At the DFT-PBE level, monoclinic HfO2 (space group P21/c) (at 2.5 GPa) shows a cell volume per atom of 12 Å³/atom. Experiment gives HfO2 (P21/c) at ambient pressure a volume of 11.53 Å³/atom (diffraction).

At the DFT-PBEsol level, As2Fe2K (space group I4/mmm) (uniaxial strain ∥ [100]: +1%) shows a cell volume per atom of 19 Å³/atom.

According to PBE+D3, BiF2I2Na (space group P4mm) has a cell volume per atom of 25 Å³/atom.

At the MACE-MPA-0 (machine-learned potential) level, O5Sn3Zn2 (space group R-3m) shows a cell volume per atom of 14 Å³/atom.

According to r²SCAN+rVV10, Ge2Sc2Te5 (space group P-3m1) (-3% isotropic strain within the (0001) plane) has a cell volume per atom of 27 Å³/atom.

According to SevenNet-l3i5 (machine-learned potential), α-MnS (space group Fm-3m) (remark: not the ground state) has a cell volume per atom of 17 Å³/atom. Experiment gives it a volume of 17.82 Å³/atom (diffraction).

According to MACE-MPA-0 (machine-learned potential), tetragonal CaCl2 has a cell volume per atom of 29 Å³/atom. Measurements on CaCl2 (Pnnm) find a volume of 28.09 Å³/atom (diffraction).

At the DFT-PBEsol level, TaAl (space group P4/mmm) shows a cell volume per atom of 16 Å³/atom.